First-principles data

When the (010) surface plane of Zn5HgTe6 in No. 8 (13.0-Å-thick slab) is calculated with HSE06@PBE, the computed Eg is 2.0 eV.

We ran HSE06 on the (10-10) surface of 4H-SiC in P63mc (10.7 Å film, hydrogen-capped) and found that its computed Eg is 3.6 eV. Experimentally, bulk SiC (4H, P63mc) has a band gap of 3.2 eV (300 K).

We ran PBE on the (001) surface plane of TaAsP in No. 10 (20.0-Å-thick slab) and found that its computed Eg is 0.0 eV.

When the (11-20) surface plane of Zn2EuP2 in No. 164 (4.0-Å-thick slab) is calculated with PBEsol, the computed Eg is 0.3 eV.

When a nanosheet of PbO in No. 129 (thickness of 2 layers) is calculated with HSE06@PBE, the computed Eg is 2.9 eV. Experiment gives bulk PbO (tetragonal alpha-PbO, P4/nmm) a band gap of 1.9 eV (optical measurement).

We ran RPBE on the (110) surface plane of ordered GaP0.5As0.5 in No. 26 (10.3-Å-thick slab) and found that its computed Eg is 1.4 eV. In the lab, bulk GaP0.5As0.5 (alloy, F-43m) shows a band gap of 2.0 eV (300 K).

We ran PBE on a (001) thin film of Al3Ru2 (t ≈ 14 Å, outermost Al atoms replaced with Co) and found that its computed Eg is 0.0 eV.

We ran HSE06 on the (11-20) surface plane of ordered AlP0.5As0.5 in No. 160 (6.0-Å-thick slab) and found that its computed Eg is 1.0 eV.

We ran PBEsol+D3(BJ) on the (110) surface of Au in Fm-3m (10.1 Å film) and found that its computed Eg is 0.0 eV. Experiment gives bulk Au (Fm-3m) a band gap of 0 eV (a metal, no gap).

When a (001) film of TiO2 (about 9 Å thick, with Se for the outermost O) is calculated with RPBE, the computed Eg is 1.6 eV.

When alpha-GaAgO2 in No. 166 is calculated with PBEsol, the computed Eg is 0.7 eV. When it is measured, the band gap is 2.4 eV (α).

When the (0001) surface plane of alpha-Co in No. 194 (5.9-Å-thick slab) is calculated with PBEsol, the computed Eg is 0.0 eV. As measured, bulk Co (P63/mmc) has a band gap of 0 eV (a metal, no gap).